First-principles data

formula & symmetry & case & theory & remark & result & experiment \\
\hline
trigonal Nb$_5$W$_4$ & P$\bar{3}$m1, #164 & - & SG4 & - & volume 16.6 Å³/atom & - \\
tetragonal In$_2$Sc$_6$CN & P4/mmm, #123 & - & r²SCAN & - & density of states within about 0.2 eV of the Fermi level 0.370 states/eV per atom & - \\
RbInAsH & P63mc & - & HSE & - & elastic constant C33 36.90 GPa; elastic constant C44 18.14 GPa; Poisson's ratio (Hill average) 0.231; longitudinal speed of sound in a polycrystal 3.558 km/s; transverse speed of sound in a polycrystal 2.103 km/s; elastic Debye temperature 232.5 K & - \\
orthorhombic VNbB$_2$ & Amm2, #38 & - & r²SCAN & - & density of states within about 0.4 eV of the Fermi level 0.281 states/eV per atom & - \\
orthorhombic SnAl$_5$Sr$_4$ & Amm2, #38 & - & SevenNet-0 (machine-learned potential) & - & volume 31.0 Å³/atom & - \\
rhombohedral CaS$_2$C$_2$O$_6$H$_6$ & R$\bar{3}$, #148 & lattice fixed to that of CaS$_2$C$_2$O$_6$F$_6$ & rev-vdW-DF2 & - & mean distance to the nearest neighbour 1.346 Å; mean distance from the H site to its first shell of neighbours 1.099 Å & - \\
orthorhombic ordered Cs$_{0.75}$Na$_{0.25}$Te & Immm, #71 & +1.6% strain along [001], no Poisson relaxation & HSE & - & mean distance to the nearest neighbour 3.271 Å; shortest distance from Cs to its first shell of neighbours 3.913 Å; longest distance from Cs to its first shell of neighbours 4.414 Å & - \\
rhombohedral ordered Hg$_{0.4}$Mg$_{0.6}$Te & R3m, #160 & - & PET-MAD-S 1.6 (machine-learned potential) & - & volume 34.5 Å³/atom & - \\
trigonal Al$_2$In$_4$N$_3$P$_3$ & P3m1, #156 & lattice fixed to that of In$_4$Al$_2$N$_3$As$_3$ & GGA-PBEsol & - & calculated band gap 0.00 eV & - \\
monoclinic bismuth disulfide & C2/m, #12 & uniaxial strain ε = +1.6% along [001] & CHGNet 0.3.0+D3(BJ) (machine-learned potential) & doubtful: it relaxed to a cell whose proportions differ from the given one's by over 8% & energy relative to the unstrained cell -1.284 meV/atom; uniaxial stress, positive in tension 0.197 GPa & - \\
hexagonal HfIn$_2$C & P6$_3$/mmc, #194 & - & PET-OMAD-S (machine-learned potential) & doubtful: it relaxed to a cell whose proportions differ from the given one's by over 8% & bulk modulus 99 GPa & - \\
TiTaGe2Si2 & F222 & - & PET-OMat-S (machine-learned potential) & - & lowest optical phonon at the zone centre (negative if imaginary) 111.4 cm⁻¹ & - \\
orthorhombic W$_3$NbS$_4$Se$_4$ & Imm2, #44 & uniaxial strain ε = +3% along [001] & r2SCAN+D3(BJ) & - & lattice constant a 3.253 Å; lattice constant b 25.28 Å; lattice constant c 5.835 Å; density 7.535 g/cm³; mean distance to the nearest neighbour 2.462 Å; shortest distance from Nb to its first shell of neighbours 2.467 Å & - \\
trigonal MnBa$_2$O$_3$ & P$\bar{3}$m1, #164 & - & PET-OMat-S (machine-learned potential) & - & volume 18.0 Å³/atom & MnBa2O3 (Cc): volume 17.88 Å³/atom (diffraction) \\
trigonal Pt$_3$Pd$_2$Co$_3$ & P3m1, #156 & - & MACE-MPA-0 (machine-learned potential) & - & volume 14.2 Å³/atom & - \\
NbMoWReSe8 & Pmm2 & +1.5% biaxial strain in the (010) plane, other dimensions held & HSE12 & - & calculated band gap 0.00 eV & - \\